compound  symmetry  system  method  remark  result  experiment
γ-indium monoselenide  -  strained +1.12% in shear between [1-100] and [11-20]  PET-OMat-S+D3(BJ) (machine-learned potential)  -  lowest ω_opt(Γ) (< 0 if imaginary) 36.19 cm^-1  -
Sr2LaFeO6  Fm-3m  -  HSEsol  not the ground state  elastic tensor component C11 297.9 GPa; elastic tensor component C12 74.73 GPa; elastic tensor component C44 -23.15 GPa; maximum site-projected spin moment 2.754 μ_B  -
Ge6SiC  P3m1, No. 156  -  GFN1-xTB (tight binding)  -  atomic volume 21.2 Å³/atom  -
cubic MoBaO3  -  -  DFT-r2SCAN  -  lowest ω_opt(Γ) (< 0 if imaginary) 144.5 cm^-1  -
Na2OsZnC6N6  Fm-3m  -  DFT-PBEsol  without LO-TO splitting  top zone-centre optical mode 2162 cm^-1  -
Bi2S2Te  C2/m, No. 12  uniaxial [100] strain of +1.5%  r²SCAN+D3(BJ)  without LO-TO splitting  top zone-centre optical mode 241 cm^-1  -
In2NdLaO2  Imma, No. 74  -  DFT-PBEsol  -  density 6.729 g/cm3; mean NN distance 2.576 angstrom; lattice parameter along the a axis 5.670 angstrom; b lattice parameter 5.680 angstrom; cell length c 16.70 angstrom; average bond length from La to its 4 closest atoms 2.339 angstrom  -
B19 RhMo  Pmma, No. 51  strained +3% in shear between [100] and [001]  PET-MAD-S 1.6 (machine-learned potential)  -  lowest ω_opt(Γ) (< 0 if imaginary) 122.0 cm^-1  -
In2Sb2SeSTe4  Cm  -  DFT (LDA)  -  formation energy per atom -0.29 eV per atom  -
AsF4  P1  at 1.5 GPa  HSE06+D3(BJ)  -  lowest ω_opt(Γ) (< 0 if imaginary) 57.77 cm^-1  -
Hf3Zr5S4  Cm  -  DFT-HSE06  -  electronic density of states near the Fermi level (within about 0.4 eV) 0.274 states/eV per atom; ΔE_mix vs. P-3m1 Zr2S and P-3m1 Hf2S 1.035 meV atom⁻¹  -
BaSrTa2N2O4  I4mm  -  r²SCAN+rVV10  -  computed minimum direct band gap 1.633 eV  BaSrTa2N2O4 (alloy, Pm-3m): band gap = 1.95 eV (diffuse reflectance)